Within r2SCAN, ZnAuAg3 (Cm) (Cm order with 56% unlike pairs) (remark: doubtful: the k-mesh, or the interpolation on it, may be too coarse) is found to have an a of 8.916 Å, a lattice parameter c of 6.244 Å and an angle β between the conventional lattice vectors a and c of 133.9 degrees.
Within HSE06, LiNbO3-type ZnSnO3 (R3c) is found to have an a of 5.274 Å, a lattice parameter c of 14.04 Å, a mass per unit volume of 6.836 g/cm3, an avg. NN distance r_NN of 2.012 Å, a distance from oxygen to the closest atom in its first coordination shell of 2.005 Å and a distance from oxygen to the furthest atom in its first coordination sphere of 2.333 Å. Experiment gives it a = 5.262, c = 14.003 Å (powder).
Within r2SCAN, tetragonal AlPt2Ti (No. 123) (ε_biax = -1% in the (001) plane) is found to have an a of 2.823 Å, a lattice parameter c of 7.359 Å, a mass per unit volume of 13.17 g/cm3, an avg. NN distance r_NN of 2.670 Å, a distance from aluminum to the closest atom in its first coordination shell of 2.624 Å and a distance from aluminum to the furthest atom in its first coordination sphere of 2.823 Å.
Within PBEsol, Pu2InGa (P4/mmm) is found to have an a of 4.281 Å, a lattice parameter c of 4.766 Å, a mass per unit volume of 12.79 g/cm3 and an avg. NN distance r_NN of 3.027 Å.